O5Ti2V (space group C2/c, No. 15), hafnium dopant on a titanium site, 1 in 8 / r2SCAN meta-GGA / net spin magnetisation per cell: 12 μ_B / maximum local spin moment: 2.016 μ_B
PdTlY (space group P31m, No. 157), neutral palladium monovacancy (next to 3 Tl and 6 Y), 27-atom cell / HSE06 hybrid DFT / near-Fermi-level density of states (DOS, window half-width ≈ 0.4 eV): 0.501 states/eV per atom
Al8Bi3P5 (space group Pm, No. 6) / r2SCAN meta-GGA / V/N: 24 Å³ per atom
ordered Sn0.1Ge0.3Si0.6 (space group Imm2, No. 44), arsenic dopant on a silicon site (site 1 of 6), 1 in 18 / r2SCAN meta-GGA / a: 3.969 angstrom / length of lattice vector b: 3.973 angstrom / c-axis length: 28.13 angstrom / average distance from the impurity site to the 4 nearest atoms: 2.460 angstrom / per-atom volume change ΔV/V0: 0.205 %
AgAuTe (space group C2/m), (001) surface, 11.1 Å film / HSE06 hybrid DFT / E_vac − EF: 5.3 eV
SrRuO3 (space group I4/mcm) / HSE06 hybrid DFT / maximum local spin moment: 1.453 μ_B; vs measured: SrRuO3 (Pnma): ordered moment 1.4 μB (for Ru, neutron powder diffraction)
Zr3IrGa5 (space group P-62m), (10-10) surface, 17.2 Å film / r2SCAN meta-GGA / E_vac − EF: 3.6 eV
calcium metasilicate-walstromite, palladium dopant on a silicon site (site 2 of 3), 1 in 6 / MACE-MPA-0 (machine-learned potential) / substitutional energy: 9.5 eV
TiTaAl4 (space group Cmcm) / MACE-MPA-0 (machine-learned potential) / V/N: 16 Å³ per atom
HgS3SeZn3 (space group P3m1, No. 156) / r2SCAN meta-GGA / ΔEf: -0.7 eV/atom
Pt3Se7TaTe (space group Pm, No. 6), two-dimensional (2D) nanosheet, 1 layer / HSE06+D3(BJ) (remark: doubtful: it includes the strain energy of another functional's geometry) / ΔEf: -0.3 eV/atom
I4NbSe48Ta11 (space group P2, No. 3) / PET-OMat-S (machine-learned potential) / K0: 14 GPa
Sr3In3SnGe2H3 (space group R3) / SCAN+rVV10 / V/N: 22 Å³ per atom
ClH2LuO2 (space group Pnma, No. 62), nitrogen dopant on an oxygen site (site 2 of 2), 12.5% N / HSE06 hybrid DFT / a: 13.08 angstrom / length of lattice vector b: 3.528 angstrom / c-axis length: 6.214 angstrom / ⟨dNN⟩ at the dopant site: 1.020 angstrom / per-atom volume change ΔV/V0: 2.179 %
SSeTe2Zn4 (space group R3m, No. 160), antimony dopant on a zinc site (next to 3 S and 1 Te), 1 in 16 / HSE06 hybrid DFT (remark: doubtful: it includes the strain energy of another functional's geometry) / substitutional energy: 2.7 eV
GaPO2S2 (space group P1), As substituting for P, 1 in 6 / BLYP+D3(BJ) (remark: doubtful: it includes the strain energy of another functional's geometry) / substitutional energy: 2.8 eV